Computed values

## ordered Hf0.5Ti0.5N (space group P4/mmm, no. 123), (001) in-plane biaxial strain of +1%
LAK results
average volume per atom: 11.1 Å³ per atom

## ordered W0.5Mo0.5S2 (space group P-6m2, no. 187), shear strain of +1.8% between the [1-100] and [0001] directions
PBE+D3(BJ) results
reciprocal of the direction-averaged inverse hole effective mass: 0.674 m_0
total energy per atom referenced to zero strain: 0.374 meV/atom
shearing stress (τ): 0.385 GPa

## KO4I (space group I41/a, no. 88)
PBEsol+D3 results
average volume per atom: 16.6 Å³ per atom
expt.: volume = 17.49 Å³/atom (diffraction)

## La2ScLuO6 (space group Pm, no. 6), in the La2YLuO6 lattice
DFT-PBE results
calculated band gap: 3.69 eV

## beta-NaFeO2-type magnesium silicon nitride
MS2 results
electron effective mass: 0.34 m_0

## LiPt6Cd (space group P4/mmm, no. 123)
DFT (LDA) results
DOS near EF (about ±0.2 eV): 0.716 states/eV per atom

## MgZn2S3 (space group Cc, no. 9)
DFT-r2SCAN results
ΔE relative to the Imm2 configuration: -0.343 meV/atom

## zincochromite (zinc chromite)
r²SCANh results
remark: not the ground state
maximum spin magnetic moment on a single atom: 2.461 Bohr magnetons

## SnSiC2 (space group P3m1)
PW91 results
calculated Eg^dir: 2.121 eV

## B1 lead telluride, (110) in-plane biaxial strain of -0.5%
GFN1-xTB (tight binding) results
total energy per atom referenced to zero strain: 0.887 meV/atom
average in-plane stress (σxx + σyy)/2 (tensile > 0): -0.941 GPa

## Li4HfCO6 (space group C2, no. 5), 16 GPa
DFT-r2SCAN results
remark: doubtful
cell length a: 9.033 Å

## Pb2ZrTiO6 (space group P4mm), -3% uniaxial strain along [110], other dimensions held
DFT-PBEsol results
lowest optical-branch frequency at the BZ center (negative for an imaginary mode): 38.75 cm^-1
mean high-frequency relative permittivity: 6.841
orientationally averaged refractive index in the long-wavelength limit: 2.616
expt.: PbZr0.5Ti0.5O3 (alloy, P4mm): refractive index = 2.54 (film, ellipsometry at 633 nm); PbZr0.5Ti0.5O3 (perovskite, P4mm): electronic permittivity = 5.64 (film, spectroscopic ellipsometry)

## rock-salt VC (space group Fm-3m)
DFT-PBEsol results
average volume per atom: 8.8 Å³ per atom
expt.: volume = 9.14 Å³/atom (diffraction)

## Ca3Mn2O7 (space group Cmcm)
DFT-PBEsol results
maximum first-shell bond length around manganese: 1.910 Å

## zinc-blende AlP (space group F-43m), +1.6% uniaxial strain along [110], other dimensions held
PET-OMAD-S (machine-learned potential) results
total energy per atom referenced to zero strain: 2.318 meV/atom
σ (uniaxial, tension positive): 2.278 GPa

## ordered Mo0.25W0.75S2 (space group Imm2, no. 44), uniaxial strain ε = -1.2% along [001]
PET-OMAD-S+D3(BJ) (machine-learned potential) results
average volume per atom: 16.4 Å³ per atom

## ordered Rb0.5K0.5CaF3 (space group Fm-3m, no. 225)
WC results
average volume per atom: 17.1 Å³ per atom

## Fe3Co2Pt (space group Cmmm)
DFT-PBEsol results
remark: doubtful: it includes the strain energy of another functional's geometry
formation enthalpy: 0.01 eV per atom

## ordered In0.5Ga0.5P0.375As0.625 (space group P3m1, no. 156)
MACE-MPA-0 (machine-learned potential) results
remark: without LO-TO splitting
top zone-centre optical mode: 337 cm^-1

## ordered Rb0.5K0.5CdF3 (space group Fm-3m, no. 225)
DFT-PBE results
electron effective mass: 0.44 m_0

## ordered MgS0.5Se0.5 (space group P3m1, no. 156)
MS2 results
electron effective mass: 0.26 m_0

## AlMoN2 (space group P63/mmc, no. 194)
PET-OMat-S (machine-learned potential) results
lowest optical-branch frequency at the BZ center (negative for an imaginary mode): 10.23 cm^-1

## Cd2ZnSe3 (space group I-4m2, no. 119), (001) in-plane biaxial strain of +3%
DFT (LDA) results
calculated Eg^dir: 0.377 eV
expt.: unstrained Cd2ZnSe3 (alloy, P63mc): band gap = 1.99 eV (295 K, photoluminescence)

## SnGeSiN4 (space group Pm, no. 6)
DFT-PBE results
electron effective mass: 0.30 m_0

## galena (lead sulfide), R3m before relaxation
DFT-r2SCAN results
average volume per atom: 26.4 Å³ per atom
expt.: volume = 25.98 Å³/atom (200 K, diffraction)

## Pd2Pt2GeSi3 (space group Pm), on the lattice of Pd2Ni2GeSi3
vdW-DF-cx results
calculated band gap: 0.00 eV

## H2CoO2 (space group P-3m1)
rev-vdW-DF2 results
DOS near EF (about ±0.2 eV): 0.918 states/eV per atom
spin polarization near the Fermi level: -99.88 %
maximum spin magnetic moment on a single atom: 2.612 Bohr magnetons

## Rb3V2F9 (space group P63/mmc, no. 194)
DFT-r2SCAN results
net magnetization: 0.29 μ_B/atom

## Sr2AgAuP2 (space group P-6m2, no. 187)
PET-OMat-S (machine-learned potential) results
average volume per atom: 23.7 Å³ per atom

## MnNbP2 (space group P-3m1, no. 164)
PET-OMat-S (machine-learned potential) results
average volume per atom: 14.7 Å³ per atom

## BiSbSe3 (space group Cm, no. 8)
DFT-HSE06 results
remark: doubtful: the step to a band edge, which was taken from another method's bands, may not hold here
calculated band gap: 0.64 eV

## WTiMo2Te8 (space group Cm, no. 8), under biaxial strain of +1.5% in the (100) plane, other dimensions fixed
rev-vdW-DF2 results
average distance from each atom to its closest neighbor: 2.750 Å
min. W–1NN distance: 2.752 Å
maximum first-shell bond length around tungsten: 2.754 Å